Calculated properties

[r2SCAN+rVV10] MgVI4 (magnesium vanadium iodide) (R-3m, No. 166), +1.2% strain applied along the [11-20] axis: largest spin moment on one atom = 2.821 μB
[PBEsol+SOC] brannerite-type copper metavanadate (C2/m, No. 12): largest spin moment on one atom = 0.572 μB, largest orbital moment on one atom, in size = 0.088 μB; vs experiment: CuV2O6 (triclinic, P-1): ordered moment = 0.7 μB (for Cu, 0 K, powder neutron diffraction with NMR extrapolation)
[r²SCAN] CoPtF6 (cobalt platinum fluoride) (R-3, No. 148), biaxial ε∥ = -0.8%, (10-10) plane: largest spin moment on one atom = 2.687 μB, energy relative to the unstrained cell = 0.426 meV/atom, mean in-plane stress, positive in tension = -0.693 GPa
[HSE06] orthorhombic CuSrO2: largest spin moment on one atom = 0.715 μB